- Pb2ScTaO6 (Amm2): DFT (r2SCAN) (remark: without LO-TO splitting) ω_max(Γ) 750 cm⁻¹; vs experiment: Pb2ScTaO6 (Fm-3m): highest zone-centre phonon 830 cm⁻¹ (Raman scattering)
- W3SO12 (Pmmm): MACE-MPA-0 (machine-learned potential) (remark: without LO-TO splitting) ω_max(Γ) 989 cm⁻¹
- ordered Ge0.2Si0.8C (R3m): PET-OMat-S (machine-learned potential) (remark: without LO-TO splitting) ω_max(Γ) 903 cm⁻¹
- Y4CdAs4S (R3m): DFT (PBE) (remark: without LO-TO splitting) ω_max(Γ) 311 cm⁻¹
- CdZn5S3Te3 (P3m1): PET-OMAD-S (machine-learned potential) (remark: without LO-TO splitting) ω_max(Γ) 320 cm⁻¹
- Ga4P2AsSb (Cm): PET-OMat-S (machine-learned potential) (remark: without LO-TO splitting) ω_max(Γ) 345 cm⁻¹
- Ti3CN2 (Immm): DFT (PBEsol) (remark: without LO-TO splitting) ω_max(Γ) 660 cm⁻¹
- ordered Sn0.25Si0.75 (Pm): SevenNet-l3i5 (machine-learned potential) (remark: without LO-TO splitting) ω_max(Γ) 444 cm⁻¹
- layered antiperovskite Na4OI2: SevenNet-l3i5 (machine-learned potential) (remark: without LO-TO splitting) ω_max(Γ) 366 cm⁻¹
- ScH2F (P4/mmm): PET-MAD-S 1.6 (machine-learned potential) (remark: without LO-TO splitting) ω_max(Γ) 1396 cm⁻¹
- BiAlPAs (P3m1): DFT (PBE) (remark: without LO-TO splitting) ω_max(Γ) 436 cm⁻¹
- Hf2WVO8 (Cmmm): DFT (PBEsol) (remark: without LO-TO splitting) ω_max(Γ) 793 cm⁻¹
- NaLaZr2O6 (Imm2), +2% uniaxial strain along [010], other dimensions held: DFT (PBEsol) (remark: without LO-TO splitting) ω_max(Γ) 769 cm⁻¹
- TiO2 (P4_2/nmc), at 2 GPa: DFT (PBE) (remark: without LO-TO splitting) ω_max(Γ) 649 cm⁻¹; vs experiment: TiO2 (rutile, P42/mnm) at ambient pressure: highest zone-centre phonon 826 cm⁻¹ (single crystal, B2g mode)
- hcp Al: DFT (r2SCAN) (remark: without LO-TO splitting) ω_max(Γ) 334 cm⁻¹
- PdNiGeSi (P4mm): DFT (PBEsol) (remark: without LO-TO splitting) ω_max(Γ) 370 cm⁻¹
- KPd2As2 (P4/mmm): DFT (PBE) (remark: without LO-TO splitting) ω_max(Γ) 203 cm⁻¹
- zinc-blende Si0.5Ge0.5 (F-43m): DFT (PBE) (remark: without LO-TO splitting) ω_max(Γ) 399 cm⁻¹; vs experiment: Si0.5Ge0.5 (diamond-type random alloy, Fd-3m): highest zone-centre phonon 490 cm⁻¹ (film, 300 K, Raman scattering)
- GaAlNBi (Pmm2): DFT (PBEsol) (remark: without LO-TO splitting) ω_max(Γ) 729 cm⁻¹
- PtCoNi2Ge2Si2 (Pm): PET-OMat-S (machine-learned potential) (remark: without LO-TO splitting) ω_max(Γ) 379 cm⁻¹
- gray antimony (Sb), +1.5% biaxial strain in the (0001) plane: WC (remark: without LO-TO splitting) ω_max(Γ) 132 cm⁻¹; vs experiment: unstrained Sb (R-3m): highest zone-centre phonon 150.8 cm⁻¹ (single crystal, 290 K, femtosecond pump-probe reflectivity)
- α-SnO, +1.2% biaxial strain in the (001) plane: rev-vdW-DF2 (remark: without LO-TO splitting) ω_max(Γ) 423 cm⁻¹
- BiSbSe2Te, 2D form, -2% biaxial strain in its plane: PET-OMat-S (machine-learned potential) (remark: without LO-TO splitting) ω_max(Γ) 189 cm⁻¹
- TiSiN2O (Cc): DFT (PBEsol) (remark: without LO-TO splitting) ω_max(Γ) 947 cm⁻¹
- Na6SnWO8 (P2): DFT (PBEsol) (remark: without LO-TO splitting) ω_max(Γ) 774 cm⁻¹
- Sn2CGe (P-4m2), at 1.5 GPa: PET-OMAD-S (machine-learned potential) (remark: without LO-TO splitting) ω_max(Γ) 494 cm⁻¹
- NaSn3 (Pm-3m): PET-MAD-S 1.6 (machine-learned potential) (remark: without LO-TO splitting) ω_max(Γ) 181 cm⁻¹
- NbC (P-6m2), on the lattice of NbN: PET-MAD-S 1.6 (machine-learned potential) (remark: without LO-TO splitting) ω_max(Γ) 499 cm⁻¹; vs experiment: unstrained NbC (Fm-3m): zone-centre TO phonon 17 THz (zone-centre optical mode, TO and LO not distinguished)
- Bi2Pd (I4/mmm), -3.6% uniaxial strain along [110]: PBE+D3(BJ) (remark: without LO-TO splitting) ω_max(Γ) 109 cm⁻¹
- L10 PtZn (P4/mmm): DFT (PBE) (remark: without LO-TO splitting) ω_max(Γ) 190 cm⁻¹
- Ga3AlN3Sb (Pmm2): PET-MAD-S 1.6 (machine-learned potential) (remark: doubtful: it relaxed to a cell whose proportions differ from the given one's by over 8%; without LO-TO splitting) ω_max(Γ) 744 cm⁻¹
- Ru11Ni (P-6m2): GFN1-xTB (tight binding) (remark: without LO-TO splitting) ω_max(Γ) 219 cm⁻¹